First-principles data

hexagonal SiSn (P-6m2, #187), +0.8% (0001) biaxial strain | GFN1-xTB (tight binding) | cell volume per atom 27 Å^3/atom
cubic AuCs4Cl3 (Pm-3m, #221) | N12-SX | cell volume per atom 45 Å^3/atom
monoclinic PbNaCl3 (Pm, #6) | SevenNet-0 (machine-learned potential) | cell volume per atom 35 Å^3/atom
YZrCu2 (Amm2) | PET-MAD-S 1.6 (machine-learned potential) | cell volume per atom 19 Å^3/atom
InGaZnO4 (R3m), at 2.5 GPa | PBEsol | cell volume per atom 12 Å^3/atom
monoclinic GaInMo2O6 (Pm, #6) | HSE06 | cell volume per atom 13 Å^3/atom
orthorhombic Ir2MoTi3 (Cmmm, #65), +0.5% (001) biaxial strain | HSE06 | cell volume per atom 15 Å^3/atom
orthorhombic InZnNb4Hf4 (Cmmm, #65) | r2SCAN+rVV10 | cell volume per atom 19 Å^3/atom
Mg2Zn2S3Se (P3m1), +2% uniaxial strain along [11-20] | HSE12s | cell volume per atom 22 Å^3/atom
wurtzite AlSb | r²SCAN | cell volume per atom 29 Å^3/atom; vs observed: AlSb (F-43m): volume = 28.86 Å³/atom (diffraction)
rhombohedral In5NP4 (R3m, #160) | HISS | cell volume per atom 23 Å^3/atom
cubic W5Cr3 (Im-3m, #229) | r2SCAN+rVV10 | cell volume per atom 14 Å^3/atom
CdI2-type HfSe2 | SCAN+rVV10 | cell volume per atom 25 Å^3/atom
orthorhombic VCs2I3F (Immm, #71) | r²SCAN | cell volume per atom 37 Å^3/atom
hexagonal Ca3BSbO3 (P63/mmc, #194) | PBEsol | cell volume per atom 18 Å^3/atom
orthorhombic Ga3Nb3Ti3Zr2Hf (Cmm2, #35) | BEEF-vdW | cell volume per atom 18 Å^3/atom